Calculated properties

formula & symmetry & case & theory & remark & total magnetic moment per atom [μB per atom] & experiment \\
\hline
MnPd2Au & Fm-3m & - & LDA (VWN) & - & 1.13 & - \\
MnPt2Ni3 & Pmmm & 12 GPa & r2SCAN & - & 1.06 & - \\
Eu2H3I & P-3m1 & - & PBEsol+U & - & 2.33 & - \\
Mn6Bi2P & P-62m & magnetic ordering: ferromagnetic & optB88-vdW & - & 1.71 & - \\
VO & F-43m & - & HSE06 & not the ground state & 1.27 & - \\
Fe5SbAs3 & Imm2 & - & r2SCAN & - & 1.46 & - \\
Fe2ZnSi & P4/mmm & uniaxial strain ε = +3% along [001] & LDA & - & 0.33 & - \\
Mn5Ga2Si & I4/mmm & - & HSE06 & - & 0.00 & - \\
alpha-O & C2/m & at 4.5 GPa & r2SCAN+D3(BJ) & - & 1.00 & - \\
VPd4Au3 & Fmmm & -3% equibiaxial strain in (001), other strain components zero & PBEsol & - & 0.00 & - \\
Ba2PrRuO6 & P4/mmm & - & PBEsol & - & 0.27 & - \\
SrMoF6 & R-3m & - & r2SCAN+rVV10 & - & 0.25 & - \\
Fe2CrCSn & P4/mmm & - & LDA (VWN) & - & 0.45 & - \\
Ba2MnTeO6 & P4/mmm & P4/mmm atomic arrangement with 33% mixed pairs & r2SCAN & - & 0.40 & - \\
ZrTi4Co & P4/mmm & - & PBEsol & - & 0.00 & - \\
Fe4NiGa2 & R-3m & -0.75% biaxial strain parallel to (0001) & optB88-vdW & - & 1.17 & - \\
Fe3Al2Si & P-3m1 & +2% biaxial strain in the (0001) plane, other dimensions held & PBEsol & - & 0.17 & - \\
La2Ni2O5 & C2/c & 4 GPa & HSE06 & - & 0.22 & - \\
MnFe3Si4 & R3 & - & TM & - & 0.12 & - \\
Ag2CoAl3 & P4/mmm & - & LDA & - & 0.05 & - \\
PuPd2Si2 & I4/mmm & - & r2SCAN & - & 0.00 & - \\
UZnGa & P63/mmc & - & PBEsol+D3(BJ)-ATM & - & 0.73 & - \\
Ta4TiFe & C2/m & - & PBEsol & - & 0.01 & - \\
NaCrSe2 & P-3m1 & - & PBEsol+U+SOC & - & 0.75 & NaCrSe2 (R-3m): saturation moment per atom 0.75 μB (single crystal, in a saturating field, 2 K, SQUID magnetometry) \\